First-principles data

AuCd-type PtMo; optB88-vdW; lattice constant a: 4.506 Å; lattice constant b: 2.755 Å; lattice constant c: 4.976 Å; vs experimental value: a = 4.475, b = 2.729, c = 4.914 Å (on the paper's own axes)